Simulation summary

## Ni3IrSi4 (space group Pm)
SevenNet-l3i5 (machine-learned potential) results
remark: without LO-TO splitting
top zone-centre optical mode: 380 cm-1

## AlN, (0001)-plane biaxial strain: +1%
DFT (PBE) results
remark: without LO-TO splitting
top zone-centre optical mode: 699 cm-1
experiment: AlN (F-43m): highest zone-centre phonon = 646 cm⁻¹ (film, infrared spectroscopic ellipsometry)

## ordered In0.5Al0.5Sb (space group R3m)
PET-OMat-S (machine-learned potential) results
remark: without LO-TO splitting
top zone-centre optical mode: 295 cm-1

## Bi2Ca4O (space group I4/mmm), uniaxial strain ∥ [001]: +3%
DFT (PBEsol) results
remark: without LO-TO splitting
top zone-centre optical mode: 324 cm-1

## TaHfC2 (space group P63mc)
PET-MAD-S 1.6 (machine-learned potential) results
remark: doubtful: it relaxed to a cell whose proportions differ from the given one's by over 8%; without LO-TO splitting
top zone-centre optical mode: 750 cm-1

## NbAlO4 (space group P2_1/c)
SevenNet-l3i5 (machine-learned potential) results
remark: without LO-TO splitting
top zone-centre optical mode: 767 cm-1

## B2 TaRu (space group Pm-3m)
DFT (PBE) results
remark: without LO-TO splitting
top zone-centre optical mode: 138 cm-1

## Cd2SSe (space group P3m1), -1.2% biaxial strain in the (0001) plane
DFT (PBE) results
remark: without LO-TO splitting
top zone-centre optical mode: 252 cm-1

## ZrAl2MgO6 (space group P4/mmm)
SCAN results
remark: without LO-TO splitting
top zone-centre optical mode: 894 cm-1

## Pb3GeTeSe3 (space group Cm)
DFT (PBE) results
remark: without LO-TO splitting
top zone-centre optical mode: 177 cm-1

## diamond cubic Sn
DFT (r2SCAN) results
remark: without LO-TO splitting
top zone-centre optical mode: 191 cm-1
experiment: Sn (diamond cubic (alpha-Sn), Fd-3m): highest zone-centre phonon = 198 cm⁻¹ (film, 300 K, Raman spectroscopy)

## GaBP2 (space group R3m), uniaxial strain ∥ [0001]: -0.5%
MACE-MPA-0 (machine-learned potential) results
remark: without LO-TO splitting
top zone-centre optical mode: 555 cm-1

## GeSe2, ultrathin sheet, biaxial in-plane strain ε = +3.2%
PBE+D3(BJ) results
remark: without LO-TO splitting
top zone-centre optical mode: 284 cm-1

## SnTiPb2O6 (space group P4mm)
MACE-MPA-0 (machine-learned potential) results
remark: without LO-TO splitting
top zone-centre optical mode: 713 cm-1

## rutile SnO2 (space group P42/mnm), -1.5% uniaxial strain along [001]
MACE-MPA-0 (machine-learned potential) results
remark: without LO-TO splitting
top zone-centre optical mode: 709 cm-1
experiment: unstrained SnO2 (P42/mnm): highest zone-centre phonon = 781 cm⁻¹ (Raman)

## Sn3PtS7Se (space group R3m), +1% uniaxial strain along [0001]
DFT (PBEsol) results
remark: without LO-TO splitting
top zone-centre optical mode: 334 cm-1

## Zr2HfN3 (space group P2/m)
SevenNet-0 (machine-learned potential) results
remark: without LO-TO splitting
top zone-centre optical mode: 495 cm-1

## ordered W0.75Mo0.25O3 (space group Pmm2)
DFT (PBEsol) results
remark: without LO-TO splitting
top zone-centre optical mode: 1027 cm-1

## wurtzite AlSb
DFT (PBEsol) results
remark: without LO-TO splitting
top zone-centre optical mode: 319 cm-1
experiment: AlSb (F-43m): highest zone-centre phonon = 319 cm⁻¹ (infrared reststrahlen reflectivity)

## hexagonal NbB2, +2% axial strain along [0001] at fixed cross-section
DFT (r2SCAN) results
remark: without LO-TO splitting
top zone-centre optical mode: 793 cm-1

## zinc blende CuBr
DFT (PBEsol) results
remark: without LO-TO splitting
top zone-centre optical mode: 145 cm-1
experiment: highest zone-centre phonon = 135 cm⁻¹ (77 K, inelastic neutron scattering)

## Ba2CsPI2 (space group P-6m2)
DFT-LDA results
remark: without LO-TO splitting
top zone-centre optical mode: 228 cm-1

## GaInO3 (space group R3c), uniaxial strain ∥ [0001]: +3%
DFT (PBEsol) results
remark: without LO-TO splitting
top zone-centre optical mode: 618 cm-1

## Cu2Co (space group C2/m)
EAM (force field) results
remark: without LO-TO splitting
top zone-centre optical mode: 293 cm-1